Within r²SCAN+rVV10, Na2Ir(OH)6 (space group P-1, triclinic) is found to have a field gradient Vzz (Ir) of -33.4 ×10²¹ V/m² and a field gradient's asymmetry (Ir) of 0.63. Within HSE, arsenic on the indium site in ordered InAs0.5P0.5 (space group P-4m2, tetragonal) (remark: further charges may be stable) is found to have a transition level above valence band (+2/+1) of 0.45 eV, a transition level below conduction band (+2/+1) of 0.44 eV, a transition level above valence band (+1/0) of 0.74 eV and a transition level below conduction band (+1/0) of 0.14 eV. Iridium-193 Mössbauer spectra of Mg3IrZn8 (space group R3m, rhombohedral) was studied in r²SCAN, where its quadrupole splitting (Ir) equals -0.11 mm/s, its field gradient Vzz (Ir) equals -0.71 ×10²¹ V/m² and its field gradient's asymmetry (Ir) equals 0.00. Within HSE06 + SOC, mobile electrons in Ca4Ta2O9 (space group P-3c1, trigonal) (remark: The electrons are so heavy that they may hop rather than move in bands, which the calculation assumes) is found to have a highest power factor over relaxation time (300 K) of 8.5 ×10¹⁰ W/(m K² s), a highest power factor over relaxation time (600 K) of 11 ×10¹⁰ W/(m K² s) and a highest power factor over relaxation time (900 K) of 11 ×10¹⁰ W/(m K² s). A defect pair of oxygen replacing nitrogen and carbon replacing nitrogen in β-silicon nitride was studied in r²SCAN (remark: the host may rearrange around C_N–O_N(-2)), where its transition level above valence band (0/-2) equals 3.90 eV. W0.5Mo0.5Se2/BiITe bilayer was studied in HSE06 with a spin-orbit shift, where its computed lower sheet's gap equals 0.974 eV and its computed upper sheet's gap equals 1.759 eV. Within r²SCAN, BaCaP4O12 (space group P2_1/c, monoclinic) (absolute temperature 300 K) is found to have a lattice thermal conductivity of 1.1 W/(m K), an isotopically pure lattice thermal conductivity of 1.1 W/(m K), a lattice thermal conductivity in 100 nm grains of 1.0 W/(m K), a lattice thermal diffusivity of 0.59 mm²/s and a heat capacity weighted anharmonic linewidth percent of frequency of 2.4. Within r²SCAN, SrPdZnGa2 (space group I-4m2, tetragonal) is found to have an elastic constant (C12) of 22.1 GPa and an elastic constant (C44) of 13.7 GPa. TiNbAuGa (space group Pmmm, orthorhombic) was studied in r²SCAN, where its field gradient Vzz (Au) equals -24.4 ×10²¹ V/m², its field gradient's asymmetry (Au) equals 0.81, its quadrupole coupling size (Au) equals 323 MHz and its highest NQR line (Au) equals 178 MHz. Within r²SCAN with HSE06 band edges, V on Al's site in AlVO4 (space group C2/m) is found to have a zero phonon line (hole capture at charge +1) of 2.37 eV, a relaxation energy (hole capture at charge +1) of 0.53 eV, a mean phonon energy (hole capture at charge +1) of 89 meV, an emission peak if radiative (hole capture at charge +1) of 1.85 eV and an emission width at 300 K (hole capture at charge +1) of 0.53 eV. Within r²SCAN, iridium-193 Mössbauer spectra of Ti8Nb2Ir (space group C2/m, monoclinic) is found to have a quadrupole splitting (Ir) of 0.71 mm/s, a field gradient Vzz (Ir) of 4.34 ×10²¹ V/m² and a field gradient's asymmetry (Ir) of 0.64. Li2ZnNpF8 (space group Cmmm, orthorhombic) was studied in r²SCAN, where its site moments (Np) equals 2.52 μB. KCuVCl5 (space group C2/c, monoclinic) was studied in HSE, where its computed least direct gap equals 1.69 eV. Within r²SCAN, a defect pair of an oxygen self-interstitial and hydrogen in an interstitial position in baddeleyite-type hafnium oxide is found to have a binding energy (positive if they attract) (H_i(+1) + O_i(+2) → H_i–O_i(+3)) of -0.25 eV. Within r²SCAN + SOC, hole-type charge carriers in Li2BaMg2Ge2 (space group R-3m, rhombohedral) (remark: The undoped crystal's own electrons and holes change the coefficient by 10 μV/K or more up to 10²⁰ per cm³ at 300 K, up to 10²⁰ at 600 K and up to 10²⁰ at 900 K, and the second set's often at heavier doping and lower temperature too. Those values, of which some even have their sign reversed, hang on the overlap, and on giving electrons and holes the same relaxation time. r2SCAN can close a real gap. HSE06 gives these bands no gap) is found to have a Seebeck coefficient at 900 K (doping 1e+20 per cm³) of -2 μV/K. Within G0W0 from PBE, PbVO3Cl (space group Pnma) (on the r2SCAN+rVV10 structure) is found to have a computed band gap of 3.54 eV. As measured, PbVO3Cl (Pnma) has a band gap of 2.25 eV (powder, diffuse reflectance). Within r²SCAN shifted to the HSE06 gap, Ca(O2)Br (space group C2/m, monoclinic) is found to have a refractive index at 589 nm of 1.83. FePdAu2 (space group P4/mmm, tetragonal) was studied in r²SCAN, where its field gradient Vzz (Au) equals -0.63 ×10²¹ V/m², its field gradient's asymmetry (Au) equals 0.00, its quadrupole coupling size (Au) equals 8.39 MHz and its highest NQR line (Au) equals 4.20 MHz. Hole-type charge carriers in Ca3Ga5 (space group Cmcm, orthorhombic) was studied in r²SCAN + SOC (remark: The undoped crystal's own electrons and holes change the coefficient by 10 μV/K or more up to 10²¹ per cm³ at 300 K, up to 10²¹ at 600 K and up to 10²¹ at 900 K, and the second set's often at heavier doping and lower temperature too. Those values hang on the overlap, and on giving electrons and holes the same relaxation time. r2SCAN can close a real gap. HSE06 gives these bands no gap), where its highest power factor over relaxation time (300 K) equals 0.39 ×10¹⁰ W/(m K² s) and its highest power factor over relaxation time (600 K) equals 2.2 ×10¹⁰ W/(m K² s). Cu2HgGeTeS3 (space group Cm, monoclinic) was studied in GW (G0W0 from HSE06), where its computed band gap equals 1.05 eV. Holes in skippenite (Bi2TeSe2) (space group R-3m) was studied in HSE06 + SOC, where its Seebeck coefficient at 900 K (doping 1e+18 per cm³) equals -42 μV/K and its Seebeck coefficient at 900 K (doping 1e+19 per cm³) equals 43 μV/K. Within r²SCAN+rVV10, gold-197 Mössbauer spectra of C6H7AuN4 (space group P-1, triclinic) is found to have a quadrupole splitting (Au) of -9.95 mm/s, a field gradient Vzz (Au) of -93.8 ×10²¹ V/m² and a field gradient's asymmetry (Au) of 0.02. La on K's site in KLaS2 (space group R-3m) was studied in r²SCAN+rVV10 with HSE06 band edges (remark: further charges may be stable), where its transition level below conduction band (+1/0) equals 0.18 eV. T′-type La326 was studied in r²SCAN+U, where its bulk modulus equals 140 GPa.